CaS₄Sr in P4/nbm
functional: HSE06
mass density: 3.160 g/cc
mean nearest-neighbour distance: 2.400 Å
a: 6.002 Å
cell parameter along the c axis: 7.467 Å
average distance from the S site to the atoms in its nearest-neighbour shell: 2.087 Å

LiNa₂SbSe₄ in I4̄
functional: HSE06
mass density: 3.631 g/cc
mean nearest-neighbour distance: 2.631 Å
a: 7.102 Å
mean distance between the antimony site and the 4 closest atoms: 2.480 Å

Ag₂Ca₃Sn in P4/mmm
functional: r²SCAN
mass density: 4.844 g/cc
mean nearest-neighbour distance: 3.216 Å
a: 3.701 Å
cell parameter along the c axis: 11.38 Å
mean distance between the tin site and the 8 closest atoms: 3.297 Å

MoPt₂S₈V in P2
functional: r2SCAN+rVV10
mass density: 5.852 g/cc
mean nearest-neighbour distance: 2.332 Å
a: 5.669 Å
length of lattice vector b: 6.666 Å
cell parameter along the c axis: 5.958 Å
angle β between the conventional lattice vectors a and c: 90.03 degrees

Ti5Mo4Al in P4/mmm
functional: r²SCAN
mass density: 6.807 g/cc
mean nearest-neighbour distance: 2.714 Å
a: 3.199 Å
cell parameter along the c axis: 15.50 Å
mean distance between the molybdenum site and the 8 closest atoms: 2.728 Å

HgO₈S₂Sr in R3̄
functional: r²SCAN
mass density: 5.189 g/cc
mean nearest-neighbour distance: 1.661 Å
a: 4.958 Å
cell parameter along the c axis: 21.66 Å
mean distance between the mercury site and the 6 closest atoms: 2.386 Å

NaCl-type plutonium monoantimonide
functional: GGA-PBEsol
mass density: 10.41 g/cc
mean nearest-neighbour distance: 3.078 Å
a: 6.157 Å
shortest interatomic distance involving Pu: 3.078 Å
experiment: density 9.86 g/cm³ (fcc), a = 6.225 Å (diffraction)

IrPt6Ag3 in P3m1
functional: r²SCAN
mass density: 17.87 g/cc
mean nearest-neighbour distance: 2.759 Å
a: 2.763 Å
cell parameter along the c axis: 23.70 Å
mean distance between the iridium site and the 12 closest atoms: 2.758 Å

GaIn₃N₄ in Pm3̄m
functional: r²SCAN
mass density: 8.137 g/cc
mean nearest-neighbour distance: 2.289 Å
a: 4.578 Å
mean distance between the gallium site and the 6 closest atoms: 2.289 Å

In₂Pt₆SbSn in P6̄m2
functional: r²SCAN
mass density: 14.25 g/cc
mean nearest-neighbour distance: 2.664 Å
a: 4.452 Å
cell parameter along the c axis: 11.14 Å
mean distance between the platinum site and the 11 closest atoms: 2.873 Å

cementite-type nickel carbide
functional: r²SCAN
mass density: 8.576 g/cc
mean nearest-neighbour distance: 1.921 Å
a: 4.899 Å
length of lattice vector b: 6.711 Å
cell parameter along the c axis: 4.431 Å
shortest interatomic distance involving Ni: 1.900 Å
experiment: Ni3C (R-3c): density 7.8 g/cm³

GaLaZn in P6₃mc
functional: GGA-PBEsol
mass density: 6.821 g/cc
mean nearest-neighbour distance: 2.793 Å
a: 4.512 Å
cell parameter along the c axis: 7.568 Å
mean distance between the gallium site and the 3 closest atoms: 2.646 Å

Zr3Nb3Ge2Si in P-62m
functional: r²SCAN
mass density: 7.244 g/cc
mean nearest-neighbour distance: 2.720 Å
a: 7.231 Å
cell parameter along the c axis: 3.674 Å
mean distance between the zirconium site and the 12 closest atoms: 2.995 Å

AuCuPd₂Sn₄ in P3̄m1
functional: r²SCAN
mass density: 9.694 g/cc
mean nearest-neighbour distance: 2.698 Å
a: 4.142 Å
cell parameter along the c axis: 10.93 Å
mean distance between the palladium site and the 8 closest atoms: 2.740 Å

CrFe₂MnZr₂ in Cmcm
functional: GGA-PBEsol
mass density: 7.975 g/cc
mean nearest-neighbour distance: 2.554 Å
a: 4.972 Å
length of lattice vector b: 8.609 Å
cell parameter along the c axis: 7.804 Å
mean distance between the iron site and the 12 closest atoms: 2.666 Å

AsIrZr in P4̄3m
functional: r²SCAN
mass density: 9.883 g/cc
mean nearest-neighbour distance: 2.692 Å
a: 6.222 Å

barium digermanide (BaGe₂) in P6/mmm
functional: GGA-PBEsol
mass density: 5.705 g/cc
mean nearest-neighbour distance: 2.888 Å
a: 4.463 Å
cell parameter along the c axis: 4.768 Å
shortest interatomic distance involving Ba: 3.511 Å
experiment: BaGe2 (orthorhombic BaSi2 type, Pnma): density 5.14 g/cm³

CrPt₁₄V in Imm2
functional: r²SCAN
mass density: 19.41 g/cc
mean nearest-neighbour distance: 2.729 Å
a: 5.487 Å
length of lattice vector b: 9.296 Å
cell parameter along the c axis: 9.509 Å
mean distance between the chromium site and the 12 closest atoms: 2.794 Å

InMnZr₂ in P4/mmm, under an applied pressure of 7.5 GPa
functional: GGA-PBEsol
mass density: 8.107 g/cc
mean nearest-neighbour distance: 2.941 Å
mean distance between the indium site and the 8 closest atoms: 2.943 Å

C₂W₂Zr in Immm
functional: r²SCAN
mass density: 11.96 g/cc
mean nearest-neighbour distance: 2.146 Å
a: 3.138 Å
length of lattice vector b: 4.167 Å
cell parameter along the c axis: 10.25 Å
mean distance between the tungsten site and the 4 closest atoms: 2.119 Å

arsenic dioxide (AsO₂) in Pmna
functional: r2SCAN+D3(BJ)
mass density: 4.571 g/cc
mean nearest-neighbour distance: 1.791 Å
a: 5.917 Å
length of lattice vector b: 4.899 Å
cell parameter along the c axis: 5.360 Å
mean distance between the arsenic site and the 2 closest atoms: 1.784 Å

FeNi₄Pd₂Pt in Pmmm
functional: r²SCAN
mass density: 11.55 g/cc
mean nearest-neighbour distance: 2.547 Å
a: 3.588 Å
length of lattice vector b: 3.754 Å
cell parameter along the c axis: 7.458 Å
mean distance between the palladium site and the 12 closest atoms: 2.610 Å

Al₅Co₂Ni₂Pt in I4mm
functional: r²SCAN
mass density: 7.681 g/cc
mean nearest-neighbour distance: 2.476 Å
a: 4.025 Å
cell parameter along the c axis: 30.17 Å

Bi₂CoO₉Sr₃ in P3̄m1
functional: r²SCAN
mass density: 7.059 g/cc
mean nearest-neighbour distance: 2.175 Å
a: 5.793 Å
cell parameter along the c axis: 7.154 Å
mean distance between the cobalt site and the 6 closest atoms: 1.921 Å

cesium silver bismuth chloride double perovskite
functional: GGA-PBEsol
mass density: 4.344 g/cc
mean nearest-neighbour distance: 2.873 Å
a: 10.67 Å
mean distance between the bismuth site and the 6 closest atoms: 2.696 Å
experiment: a = 10.775 Å (powder X-ray diffraction at room temperature)

Nb₅Pb in Cmmm
functional: r²SCAN
mass density: 9.851 g/cc
mean nearest-neighbour distance: 2.847 Å
a: 4.676 Å
length of lattice vector b: 13.85 Å
cell parameter along the c axis: 3.497 Å
mean distance between the lead site and the 14 closest atoms: 3.121 Å

TlPb2F5 in I4/mmm
functional: rev-vdW-DF2
mass density: 7.955 g/cc
mean nearest-neighbour distance: 2.427 Å
a: 4.702 Å
cell parameter along the c axis: 13.48 Å
mean distance between the thallium site and the 12 closest atoms: 3.092 Å

B₆Mn₂Sc in Immm, antiferromagnetic order between adjacent (010) planes
functional: r²SCAN
mass density: 4.644 g/cc
mean nearest-neighbour distance: 1.893 Å

CoNb₂Ni₃ in R3̄m
functional: r²SCAN
mass density: 9.224 g/cc
mean nearest-neighbour distance: 2.505 Å
a: 4.732 Å
cell parameter along the c axis: 11.72 Å
mean distance between the nickel site and the 6 closest atoms: 2.372 Å

selenium trioxide (SeO₃) in Ama2
functional: HSE06+D3
mass density: 3.435 g/cc
mean nearest-neighbour distance: 1.627 Å
a: 5.188 Å
length of lattice vector b: 9.447 Å
cell parameter along the c axis: 5.010 Å
mean distance between the selenium site and the 2 closest atoms: 1.579 Å
experiment: SeO3 (tetragonal, P-421c): density 3.44 g/cm³ (298 K)

Br₆MoTl in Fm3̄m
functional: r²SCAN
mass density: 3.412 g/cc
mean nearest-neighbour distance: 2.592 Å
a: 11.49 Å
average distance from the Br site to the atoms in its nearest-neighbour shell: 2.499 Å

SrCu3Si4O12 in Im-3
functional: r²SCAN
mass density: 5.654 g/cc
mean nearest-neighbour distance: 1.876 Å
a: 6.995 Å
mean distance between the silicon site and the 6 closest atoms: 1.817 Å